Simulation summary

When Mg$_2$SiO$_4$ (space group P$\bar{3}$m1) (+1.2% uniaxial strain along [1-100]) is calculated with PBEsol+D3(BJ), the calculated minimum direct band gap is 4.762 eV. Experimentally, unstrained Mg2SiO4 (forsterite, Pnma) has a band gap of 8.4 eV (single crystal).
We ran DFT-HSE06 on Y$_2$CN$_2$O$_2$ (space group P6$_3$/mmc) (+2.25% uniaxial strain along [0001]) and found that its calculated minimum direct band gap is 5.192 eV.
We ran DFT-r2SCAN on wurtzite AlAs (space group P6$_3$mc) (-3.6% uniaxial strain along [0001]) and found that its calculated minimum direct band gap is 1.781 eV. Measurements on unstrained AlAs (zincblende, F-43m) find a smallest direct gap of 2.95 eV (300 K).
When MgTe (space group F-43m) (+0.8% uniaxial strain along [001]) is calculated with DSH, the calculated minimum direct band gap is 3.691 eV. When unstrained MgTe (F-43m) is measured, the band gap is 3.5 eV (quoted in the Experimental column of Table 1).